Calculated properties

| crystal | symmetry | case | theory | remark | result | experiment |
|---|---|---|---|---|---|---|
| Ta₄Ge₃C | P4̄3m | - | DFT-LDA | without LO-TO splitting | top zone-centre optical mode 600 cm^-1 | - |
| sinoite (Si₂N₂O) | - | - | PET-OMAD-S (machine-learned potential) | - | lowest zone-center optical phonon frequency (negative if imaginary) 179.7 cm^-1 | - |
| Li₃Cr₂Zn₃ | P4mm | - | DFT-LDA | - | total magnetic moment per atom 0.95 Bohr magnetons per atom | - |
| InAgO | P4/mmm | - | rev-vdW-DF2 | - | C44 4.29 GPa | - |
| C40 CrSi₂ | - | - | revPBE | - | electron band mass 0.82 m0 | electron mass = 12 m_e (C40, density-of-states) |
| anti-CdCl2-type Cs2O | R-3m | -2.4% biaxial strain in the (0001) plane | DFT (PBEsol) | - | average volume per atom 33.0 Å^3/atom | unstrained Cs2O (R-3m): volume = 33.10 Å³/atom (diffraction) |
| Ag₃Al₄ | I4/mmm | - | PET-OMAD-S (machine-learned potential) | - | C44 36.24 GPa; Hill-averaged Poisson ratio 0.343; aggregate compressional wave velocity VP 4.704 km/s; transverse wave speed cT in a polycrystalline solid 2.302 km/s; Debye temperature derived from elastic moduli 303.9 K | - |
| TiRu₂Cu | P4/mmm | - | PET-MAD-S 1.6 (machine-learned potential) | - | compression modulus 191 GPa | - |